Computed values

According to PET-OMat-S+D3(BJ) (machine-learned potential), InGaAlSbAs2 (space group Pm) has a bulk modulus K of 57 GPa.
According to PET-OMat-S (machine-learned potential), the neutral Fe_i defect in marcasite-type iron diselenide (24-atom supercell, Fe-rich conditions) has an E_form of 1.5 eV.
At the PET-OMAD-S (machine-learned potential) level, Ag4Al3In (space group P-6m2) shows an E_f of 0.0 eV per atom.
According to vdW-DF-C09, PtNiGe (space group Pmmn) (remark: doubtful: it includes the strain energy of another functional's geometry) has an E_f of -0.2 eV per atom.
According to DFT-PBE, Ag6NbVO8 (space group C2) (remark: doubtful: it includes the strain energy of another functional's geometry) has an Ag3VO4–Ag3NbO4 mixing energy (C2/c endmembers as reference) of 1.229 meV per atom.
At the DFT-r2SCAN level, the (001) surface of YIn2N3 (space group Immm) (10.0 Å film) shows a vacuum work function of 5.1 eV.
At the DFT-PBEsol level, a film with its surfaces parallel to the (001) planes of YbTe (ytterbium telluride) (roughly 12 Å in thickness, outermost Yb sites occupied by Pb) (remark: doubtful) shows a calculated energy gap of 0.0 eV.
At the DFT-PBEsol level, the (010) facet of CoNiGe2 (space group Pmn2_1) (film 10.5 angstroms in thickness) shows a surface energy per unit area of 2.4 J m⁻².
According to rev-vdW-DF2, an ultrathin sheet of SnGeS2 (space group Pmc2_1) (layer count 1) has a calculated minimum direct energy gap of 1.503 eV.
At the WC level, O substituting for N (next to 3 Ti and 3 W) in Ti2TaWN4 (space group P3m1) (1 in 16) shows a density of states N(E) averaged over approximately EF ± 0.4 eV of 0.387 states/eV per atom.
According to DFT-PBEsol, the Ge_Sb defect in A7 antimony (1/32 substitution) has a unit-cell parameter a of 4.289 Å, a c of 11.10 Å, an avg. dopant–NN distance (6 neighbors) of 2.999 Å and a relative change in mean atomic volume of -0.993 %.
At the HSE06@PBE level, an ultrathin sheet of orthorhombic tin selenide (space group Pnma) (layer count 1) shows a calculated energy gap of 1.5 eV. As measured, SnSe (alpha phase, Pnma) has a band gap of 1.4 eV (few layers, film, 6 layers, 4.2 K, scanning tunneling spectroscopy).
According to DFT-r2SCAN, the (100) surface of TiNbSi4 (space group Pmma) (3.6 Å film) has a vacuum work function of 4.4 eV.
According to HSE06@PBE, the (100) facet of BaCdPF (space group P4/nmm) (film 4.3 angstroms in thickness) has an ionization potential of 4.1 eV.
At the DFT-PBEsol level, the (110) facet of D03 Fe3Ga (film 4.0 angstroms in thickness) shows a surface energy per unit area of 2.2 J m⁻².
At the DFT (LDA) level, the neutral Te_Se defect (site 3 of 3) in Mo4S3Se3Te2 (space group Pm) (relative to the pure elements, supercell of 24 atoms) (remark: doubtful: it includes the strain energy of another functional's geometry) shows an E_form of 0.6 eV.
At the rev-vdW-DF2 level, the (010) facet of Pt2GeSi (space group Pmc2_1) (film 6.0 angstroms in thickness) shows a vacuum work function of 5.0 eV.
According to DFT (LDA), the Bi_Si defect (site 4 of 5) in Ge7Si5 (space group P3m1) (1/15 substitution) (remark: doubtful) has a total spin magnetic moment of the cell of 0.000 μ_B and a highest spin magnetic moment among all atomic sites of 0.000 μ_B.
According to DFT-PBEsol, the (100) surface of Nb2CN (space group Imm2) (7.6 Å film) has a vacuum work function of 4.1 eV.
According to DFT-PBE, zinc blende ZnTe has a volume per atom of 30 Å³/atom. Experimentally, it has a volume of 28.22 Å³/atom (diffraction).
According to DFT-PBEsol, Mg2TeS (space group P4/mmm) has a volume per atom of 22 Å³/atom.
According to GFN1-xTB (tight binding), InGaAl2P3As (space group Ima2) has a volume per atom of 23 Å³/atom.
According to HSEsol, the Cl_Se defect (site 5 of 5) in CuBi2LaSe5 (space group P3m1) (1/20 substitution) (remark: doubtful) has a total spin magnetic moment of the cell of 0.000 μ_B and a highest spin magnetic moment among all atomic sites of 0.000 μ_B.
According to PET-OMat-S (machine-learned potential), the neutral V_Al defect (site 1 of 2) in GaAl2N3 (space group P3m1) (relative to the pure elements, supercell of 24 atoms) has an E_form of 8.9 eV.
According to EAM (force field), the (10-11) surface of Al3Ni2 (space group R-3m) (9.5 Å film) has a surface energy per unit area of 1.6 J m⁻².
According to DFT-PBE, InAl5As6 (space group P-3m1) has a density of states N(E) averaged over approximately EF ± 0.4 eV of 0.292 states/eV per atom.
At the DFT-PBEsol level, a film with its surfaces parallel to the (11-20) planes of CoNiSi4 (~9 Å slab cut parallel to the {110} planes of the cubic parent structure) shows a unit-cell parameter a of 6.527 Å, a cell parameter along the b axis of 6.541 Å, a mean nearest-neighbour distance of 2.289 Å and a thickness t measured between outermost atomic centres of 7.625 Å.
According to DFT-HSE06, the Mo_Sb defect in Na3SbSeS3 (space group R3m) (1/4 substitution) has a calculated largest Eg near the Fermi energy of 1.592 eV, a calculated gap between the highest occupied and lowest unoccupied levels of 0.000 eV, a total spin magnetic moment of the cell of 1 μ_B and a highest spin magnetic moment among all atomic sites of 0.634 μ_B.
According to DFT-PBE, the (11-20) surface of HfZrCN (space group R3m) (9.7 Å film) has a density of states N(E) averaged over approximately EF ± 0.2 eV of 0.373 states/eV per atom.
At the DFT-PBEsol level, the (110) facet of TiNbRu2 (space group Fm-3m) (film 4.4 angstroms in thickness) shows a vacuum work function of 4.4 eV.
According to PBE+D3(BJ), Bi2Sb2SeTe5 (space group Pm) has a mean interlayer spacing ⟨d⟩ of 9.981 Å.
According to DFT (LDA), the (11-20) facet of LaGa2 (space group P6/mmm) (film 10.7 angstroms in thickness) has a vacuum work function of 4.1 eV.